tetragonal Y<sub>2</sub>Ir<sub>4</sub>GaGe<sub>3</sub> [P-4m2], neutral iridium vacancy (site 3 of 3), 30-atom cell, from the pure elements by PBEsol -> ΔE<sub>f</sub> 1.0 eV
InGa3AlP5 [Imm2] by PBEsol -> formation enthalpy -0.4 eV/atom
rhombohedral RbGdO<sub>2</sub> [R-3m] by PBEsol -> cell parameter a 3.518 Å, unit-cell parameter c 19.36 Å; vs measured: a = 3.548, c = 19.58 Å (diffraction)
rhombohedral RuCu<sub>3</sub>O<sub>6</sub> [R-3], osmium atom occupying a ruthenium lattice site (site 2 of 2), 1 in 4 by r2SCAN (remark: doubtful: the cells may be in different spin or electronic states, so their differences needn't come from the stated change) -> average of the 6 shortest interatomic distances from the doping site 1.897 Å, change in cell volume per atom 0.860 %
orthorhombic BaGa<sub>2</sub>Si<sub>2</sub> (100) surface [Cmcm], 4.3 Å film by LDA -> work function Φ 3.5 eV
tetragonal ThNAt [P4/nmm], freestanding sheet, 3 layers by MS0 -> CBM effective mass 0.54 mₑ
trigonal HgO (mercury oxide) [P3<sub>2</sub>21], thallium atom occupying a mercury lattice site, 1 in 12 by r²SCAN+rVV10 -> cell parameter a 3.530 Å, unit-cell parameter c 8.728 Å, average of the 2 shortest interatomic distances from the doping site 2.173 Å, change in cell volume per atom -1.524 %
Li2TiF6 [P-31m] by SevenNet-0 (machine-learned potential) -> formation enthalpy -3.2 eV/atom
In3PAs2 [I-4m2], (100) surface, 8.5 Å film by r²SCAN+rVV10 (remark: doubtful: it includes the strain energy of another functional's geometry) -> surface energy γ 0.7 J/m²
A15 Mo3Pt [Pm-3n], W substituting for Mo, 1 in 24 by PBEsol -> substitutional energy 0.1 eV
orthorhombic WNiSi (001) surface [Pnma], 13.9 Å film by HSE06 -> theoretical VBM–CBM gap 0.0 eV
orthorhombic Sr<sub>2</sub>Pt<sub>4</sub>Ga<sub>3</sub>As [C222], neutral platinum self-interstitial, 30-atom cell, from the pure elements by HSE06 (remark: doubtful: it includes the strain energy of another functional's geometry) -> ΔE<sub>f</sub> 0.9 eV